First-principles data

* cubic Pb<sub>2</sub>TiSnO<sub>6</sub> (Fm-3m, #225): SevenNet-0 (machine-learned potential) longitudinal sound velocity v<sub>l</sub> (polycrystalline) 5.457 km s⁻¹, transverse acoustic velocity v<sub>T</sub> in polycrystalline form 2.786 km s⁻¹, Debye temperature Θ<sub>D</sub> from the average sound velocity 392.6 K
* hexagonal NaBeAs (P6<sub>3</sub>/mmc, #194): PET-OMAD-S (machine-learned potential) volume per atom 18.6 A^3/atom; vs experiment: volume 18.85 Å³/atom (diffraction)
* orthorhombic HfCoGa<sub>2</sub> (Cmcm, #63), -1% biaxial strain in the (100) plane: HSE06 theoretical bandgap energy 0.00 eV
* monoclinic V<sub>3</sub>NiCo<sub>4</sub>Si<sub>4</sub> (Pm, #6): r2SCAN (remark: doubtful) DOS near E<sub>F</sub> (about ±0.4 eV) 0.640 states/eV per atom, spin polarisation near the Fermi level 8.88 %, highest spin moment of any atom 1.338 Bohr magnetons